First-principles data

- Ag4TiTeS3 [#8]: PET-OMat-S (machine-learned potential) transverse wave speed cT in a polycrystalline solid 1.642 km s⁻¹, Debye temperature from elastic constants 189.3 K
- NbMn4Mg [#216]: MACE-MPA-0 (machine-learned potential) (remark: without LO-TO splitting) highest phonon wavenumber at q = 0 (without LO–TO splitting) 245 cm^-1
- Hg3Zn2Al [#65]: vdW-DF-C09 (remark: doubtful: it relaxed to a cell whose proportions differ from the given one's by over 8%) formation energy per atom -0.05 eV atom⁻¹
- ZnY2ScC [#123]: WC D(E) averaged from about 0.2 eV below to about 0.2 eV above EF 0.849 states/eV per atom
- SnPbSi2 [R3m]: PET-OMat-S (machine-learned potential) single-crystal elastic constant C44 11.72 GPa, maximum zone-centre phonon frequency ω_max of the modelled cell 416.5 cm^-1, Poisson's ratio (Hill) 0.364, longitudinal acoustic velocity (polycrystalline average) 3.324 km s⁻¹, transverse wave speed cT in a polycrystalline solid 1.539 km s⁻¹, Debye temperature from elastic constants 167.8 K
- Al4AsSb3 [R3m]: PBEsol average volume per atom 27.5 A^3/atom
- Zr2RuPd [Fm-3m]: WC (remark: without LO-TO splitting) highest phonon wavenumber at q = 0 (without LO–TO splitting) 193 cm^-1
- RbTlCuAuI4 [#5], uniaxially strained by -1% along [100]: PET-OMat-S (machine-learned potential) average volume per atom 42.8 A^3/atom
- BaCaAuAg [#216]: LDA formation energy per atom -0.44 eV atom⁻¹
- NaLi2BiBr6 [#148], (0001) in-plane biaxial strain of +2.25%, no out-of-plane cell relaxation: r2SCAN ε(0) 13.5
- magnesium hexafluorogermanate [#225]: evGW@r2SCAN calculated E_gap 12.54 eV
- Al4GaNAs4 [#82]: PBEsol (remark: without LO-TO splitting) highest phonon wavenumber at q = 0 (without LO–TO splitting) 574 cm^-1
- Cd2Zn3S4Se [#44]: rMS-RPBEl (remark: doubtful: it includes the strain energy of another functional's geometry) formation energy per atom -0.61 eV atom⁻¹
- MnGa2In6 [#189]: LDA (remark: doubtful: it includes the strain energy of another functional's geometry) formation energy per atom 0.13 eV atom⁻¹
- Hf2FeCu [Fm-3m]: PBEsol formation energy per atom -0.21 eV atom⁻¹
- ScIn2AlO6 [#12]: PBEsol bulk modulus 179 GPa
- CsRb2KS2 [#115]: PBEsol lowest zone-center optical phonon frequency (negative if imaginary) 46.05 cm^-1, mean electronic dielectric constant ε∞ 3.351, long-wavelength index of refraction (isotropic average) 1.831, birefringence (ne − no) 0.002
- Pb6SSe5 [#12], (100)-plane biaxial strain: -0.5%: PBEsol strain energy 0.328 meV per atom, direction-averaged in-plane stress σip (positive for tension) -0.377 GPa
- MoPt2-type VPt2 [#71], (010) in-plane biaxial strain of -2.25%, no out-of-plane cell relaxation: SG4 calculated E_gap 0.00 eV
- AlCu [#11]: LDA average volume per atom 13.0 A^3/atom [measured: AlCu (C2/m): volume 14.03 Å³/atom (diffraction)]
- Ag2Cu2Al5In3 [#42]: PET-OMat-S (machine-learned potential) transverse wave speed cT in a polycrystalline solid 1.983 km s⁻¹, Debye temperature from elastic constants 246.0 K
- W [Pm-3n], -0.75% biaxial strain in the (001) plane: r2SCAN D(E) averaged from about 0.2 eV below to about 0.2 eV above EF 0.283 states/eV per atom, strain energy 4.156 meV per atom, direction-averaged in-plane stress σip (positive for tension) -5.590 GPa
- TiWV2Ge2 [#99]: HSE06 average volume per atom 14.5 A^3/atom
- orthorhombic silicon disulfide, uniaxially strained by -1.5% along [100]: r2SCAN+D3(BJ) (remark: without LO-TO splitting) highest phonon wavenumber at q = 0 (without LO–TO splitting) 626 cm^-1 [measured: unstrained SiS2 (bulk chain structure of edge-sharing tetrahedra, Ibam): highest zone-centre phonon 630 cm⁻¹ (Raman)]
- alpha-SnSe [Pnma]: GW (G0W0@HSE06) calculated E_gap 1.16 eV [measured: band gap 0.9 eV (Pnma, indirect)]
- 6H-silicon carbide, (0001)-plane biaxial strain: +2.4%: GFN1-xTB (tight binding) calculated smallest valence-to-conduction band gap at the same k-point 2.955 eV [measured: unstrained SiC (cubic, F-43m): smallest direct gap 6.0 eV (300 K)]
- TiMo2NbC2 [Pm]: TM calculated E_gap 0.00 eV
- NaInAs2O7 [#5]: PBEsol average volume per atom 13.3 A^3/atom [measured: NaInAs2O7 (C2/c): volume 13.10 Å³/atom (293 K, diffraction)]
- Si3GeO8 [Pmmm]: vdW-DF-cx average volume per atom 8.4 A^3/atom
- GeSiO4 [#65], (001)-plane biaxial strain: +1%: GAM strain energy 1.508 meV per atom, direction-averaged in-plane stress σip (positive for tension) 3.094 GPa
- CsKPH [#156]: HSE06 formation energy per atom -0.32 eV atom⁻¹
- SrPd2Zn [#166]: HSE06 D(E) averaged from about 0.2 eV below to about 0.2 eV above EF 0.277 states/eV per atom, average vF 8.638 10⁵ m/s